With r2SCAN meta-GGA, we obtain for Cs₂MgBr₄ (P2₁/m, no. 11) a volume of 40.7 Å^3/atom.

Calculations on lead(II) metasilicate (PbSiO₃) (R3̄, no. 148) with r2SCAN+rVV10 yield a computed band gap of 2.80 eV.

Calculations on La2CdAl3 (P63/mmc) with r2SCAN meta-GGA yield a ΔH_f of -0.48 eV atom⁻¹.

With r2SCAN+rVV10, we obtain for Ag2TeS3 (Cc) a volume of 22.6 Å^3/atom. Experimentally, it has a volume of 22.90 Å³/atom (diffraction).

With r2SCAN+rVV10, we obtain for NH₄VCl₃ (P3̄, no. 147) a ΔH_f of -1.07 eV atom⁻¹.

Calculations on lithium orthoantimonate (Li₃SbO₄) (P2/c, no. 13) with HSE06 hybrid DFT yield a computed minimum direct band gap of 5.30 eV.

Calculations on Cr2GeC MAX phase (P63/mmc) with r2SCAN meta-GGA yield a volume of 11.9 Å^3/atom.

Calculations on Rb₃As₇ (R3m, no. 160) with r2SCAN+rVV10 yield a crystallographic density D_x of 3.56 g/cc, an energy relative to competing phases of 100 meV atom⁻¹ and a cohesive energy E_c of 2.75 eV atom⁻¹.

Calculations on ErScPt₂ (Fm3̄m, no. 225) with GGA-PBE yield a ΔH_f of -1.21 eV atom⁻¹.

Calculations on FeAu₂(CN)₄ (C2/m, no. 12) with r2SCAN meta-GGA yield a volume of 16.2 Å^3/atom.

With r2SCAN meta-GGA, we obtain for PtCdGa (P4/nmm, no. 129) a bulk elastic modulus of 109 GPa.

Calculations on CdInAlTe₄ (I4̄, no. 82) with r2SCAN meta-GGA yield a crystallographic density D_x of 5.27 g/cc and a cohesive energy E_c of 2.85 eV atom⁻¹.

With r2SCAN+rVV10, we obtain for SrMg₂Bi₂ (P3̄m1, no. 164) a ΔH_f of -0.75 eV atom⁻¹.

Calculations on SrPt3Cu2 (Cmmm) with r2SCAN meta-GGA yield a ΔH_f of -0.47 eV atom⁻¹.

With r2SCAN+rVV10, we obtain for Mn₂(OH)₃I (P2₁/m, no. 11) a crystallographic density D_x of 3.78 g/cc, an energy relative to competing phases of -32 meV atom⁻¹ and a cohesive energy E_c of 4.01 eV atom⁻¹.

Calculations on indium(II) selenide (InSe) (I4̄, no. 82) with vdW-DF3-opt2 yield a net magnetic moment μ of 0.00 μ_B/atom.